How well do first-principles methods describe YN (Fm-3m)?

Lattice constant a: calculated: LDA 4.81 Å | expt.: 4.877 Å (NaCl type, 296 K); 4.894 Å (B1)
Volume: calculated: SevenNet-0 (machine-learned potential) 14.89 Å³/atom; LDA 13.91 Å³/atom | expt.: 14.65 Å³/atom (diffraction); 14.50 Å³/atom (diffraction)
Density: calculated: LDA 6.144 g/cm³ | expt.: 5.89 g/cm³ (X-ray density); 5.87 g/cm³ (cubic); 5.887 g/cm³ (X-ray); 5.9 g/cm³ (cubic, theoretical density)